Simulation summary

- FePd(11-20) slab [R-3m], 8.0 Å film: LDA D(E) averaged from about 0.2 eV below to about 0.2 eV above EF 0.872 states/eV per atom, spin polarization near the Fermi level -66.20 %, largest local magnetic moment (spin contribution) 3.140 μB
- α-GeSe, two-dimensional structure, 3 layers: SCAN (remark: doubtful) electron band mass 2.01 m_0
- CHfNZr(11-20) slab [R3m], 8.1 Å film: r2SCAN (remark: doubtful: it includes the strain energy of another functional's geometry) specific surface energy 3.3 J/m²
- AlAs₂Sc [R-3m]: optB86b-vdW D(E) averaged from about 0.4 eV below to about 0.4 eV above EF 0.224 states/eV per atom
- chalcopyrite As₂MgSn: PET-OMat-S (machine-learned potential) mean atomic volume 29 Å3/atom
- AlGa₃In₂Sb₆ [C222]: r2SCAN theoretical band gap Eg 0.0 eV
- AgCuSn [I4/mmm], Au substituting for Cu, 10% Au: PBE+D3 D(E) averaged from about 0.4 eV below to about 0.4 eV above EF 0.325 states/eV per atom
- BiSb(11-20) slab [R3m], 6.6 Å film: PBE+D3(BJ) CBM depth below vacuum 4.3 eV
- Si₂Tc₂Th [I4/mmm], La atom occupying a Th lattice site, under +1.6% of biaxial strain in the (001) plane (on the ordered crystal's own axes), 1 in 5: PBEsol D(E) averaged from about 0.4 eV below to about 0.4 eV above EF 0.865 states/eV per atom
- Al₃As₂P [Imm2]: PBE theoretical width of the largest electronic gap close to EF 1.503 eV, theoretical energy gap between occupied and unoccupied states 1.503 eV
- VNiSi [F-43m], (110) surface, 7.7 Å film: PBEsol ionization potential 4.9 eV
- orthorhombic BCr: rev-vdW-DF2 (remark: doubtful: it includes the strain energy of another functional's geometry) enthalpy of formation -0.5 eV per atom [measured: formation enthalpy -78.9 kJ/mol (orthorhombic, 298 K)]
- O₄SiZn₂-II, Sn atom occupying a Si lattice site, 1 in 4: PET-OMat-S (machine-learned potential) ΔE_sub 4.5 eV
- Hf4ZrN5 [R-3m], neutral N vacancy (site 1 of 3), 30-atom cell, from the pure elements: MACE-MPA-0 (machine-learned potential) energy of formation 3.3 eV
- BaTeO3 [P21/m], (001) surface, 6.8 Å film: r2SCAN ionization potential 5.3 eV
- NiAs-type MoN(10-10) slab [P6₃/mmc], 7.5 Å film: PBEsol D(E) averaged from about 0.2 eV below to about 0.2 eV above EF 0.860 states/eV per atom
- GeSe₂Sn [Pmc2₁], two-dimensional structure, 1 layer: HSE06@PBE (remark: doubtful) CBM depth below vacuum 3.6 eV
- Ge [Cmcm]: PBE mean atomic volume 26 Å3/atom [measured: Ge (Fd-3m): volume 22.63 Å³/atom (298 K, diffraction)]
- MoS₃TeW [P3m1], neutral S-on-Mo antisite defect, 24-atom cell, from the pure elements: PET-OMat-S+D3(BJ) (machine-learned potential) energy of formation 5.7 eV
- TiMoS2Te2 [P3m1], Sb substituting for S (next to 3 Mo), 1 in 8: LDA (remark: doubtful: it includes the strain energy of another functional's geometry) ΔE_sub 1.9 eV
- β-N₄Si₃(0001) slab, 4.4 Å film: LDA CBM depth below vacuum 4.9 eV [measured: N4Si3 (amorphous): electron affinity 2 eV]
- CoZn(10-10) slab [P6/mmm], 15.5 Å film: revPBE (remark: doubtful: it includes the strain energy of another functional's geometry) specific surface energy 1.5 J/m²
- Be₂SeTe [P-4m2]: PBEsol highest zone-center phonon frequency of the computed cell 592.4 cm^-1, excess enthalpy over a mechanical mixture of F-43m BeTe and F-43m BeSe 37.66 meV atom⁻¹
- BaPtSb [P-6m2], neutral Sb vacancy, 24-atom cell: r2SCAN average outward relaxation of the first-neighbor shell around the defect 0.200 Å, displacement d_max of the most displaced host atom 0.200 Å
- Ge3Si3N8 [C2], neutral Ge vacancy (site 2 of 2), 28-atom cell: PBEsol average outward relaxation of the first-neighbor shell around the defect -0.017 Å, displacement d_max of the most displaced host atom 0.096 Å
- zinc-blende AlAs [F-43m], (110) surface, 18.2 Å film: PBE+D3 theoretical band gap Eg 1.0 eV [measured: bulk AlAs (zincblende, F-43m): band gap 2.15 eV (300 K, indirect, excitonic gap, photoluminescence)]
- Se₂Ta [P6₃/mmc], two-dimensional structure, 4 layers: rVV10 D(E) averaged from about 0.2 eV below to about 0.2 eV above EF 0.815 states/eV per atom
- In2AlGaP4 [Pm]: GFN1-xTB (tight binding) highest zone-center phonon frequency of the computed cell 399.5 cm^-1, excess enthalpy over a mechanical mixture of Pmn21 InAlP₂ and Pmn21 InGaP₂ -18.38 meV atom⁻¹
- PtSe₂, Sb atom occupying a Se lattice site in a sheet, 12.5% Sb: WC D(E) averaged from about 0.4 eV below to about 0.4 eV above EF 0.392 states/eV per atom
- AlBiNiPd(1 0 0) slab [Pmn2₁], 8.3 Å film: PBE D(E) averaged from about 0.2 eV below to about 0.2 eV above EF 0.511 states/eV per atom
- CdHg2Zn3Se6 [Cm]: Stillinger-Weber (force field) bulk modulus B 60 GPa
- chalcopyrite CdGeAs2 [I-42d], (110) surface, 8.6 Å film: BLYP theoretical minimum direct band gap 0.860 eV [measured: bulk CdGeAs2 (I-42d): band gap 0.57 eV]